According to HSE06, SrCuPtSn2 in I-4m2 has a volume per atom of 23.4 Å³ per atom.

At the HSE06 level, Sc₂RuPt in #123 (+3% biaxial strain parallel to (100)) shows a volume per atom of 17.6 Å³ per atom.

According to HSE06, InPt2Si2 in C2/m has a volume per atom of 17.0 Å³ per atom.

At the vdW-DF3-opt1 level, Ta₂MoCu₆Al₃ in #65 shows a volume per atom of 13.4 Å³ per atom.

At the SG4 level, Sc₂PbSnO₆ in #146 (+3% biaxial strain parallel to (0001)) shows a volume per atom of 13.4 Å³ per atom.

According to PET-OMAD-S+D3(BJ) (machine-learned potential), In₂Ga₄AlP₇ in #44 has a volume per atom of 21.0 Å³ per atom.

According to PBEsol, V₂Ni₃Pd in #25 has a volume per atom of 11.8 Å³ per atom.

In the lab, unstrained VRh3 (Pm-3m) shows a volume of 13.55 Å³/atom (diffraction). According to LDA, L12 VRh₃ (-2.4% uniaxial deformation along [001]) has a volume per atom of 12.9 Å³ per atom.

According to HSE06, ScInW₂N₆ in #6 (-1% biaxial strain parallel to (100)) has a volume per atom of 14.0 Å³ per atom.

At the r2SCAN level, MgLa2Y in P4mm (+1.6% biaxial strain in the (001) plane) shows a volume per atom of 33.1 Å³ per atom.

According to HSE06, SbLaO₃ in #160 has a volume per atom of 21.0 Å³ per atom.

According to PBEsol, Ba2TeH2 in I4/mmm has a volume per atom of 25.6 Å³ per atom.

According to PBEsol, CsRbHOF in Cm has a volume per atom of 22.6 Å³ per atom.

According to PET-OMAD-S (machine-learned potential), MgCuZnCdSe4 in I-4 (at 4 GPa) has a volume per atom of 22.5 Å³ per atom.

At the r2SCAN level, InGa₂AlO₆ in #148 (10 GPa) shows a volume per atom of 10.0 Å³ per atom.

At the PBEsol level, HfZnIn in #194 shows a volume per atom of 18.6 Å³ per atom.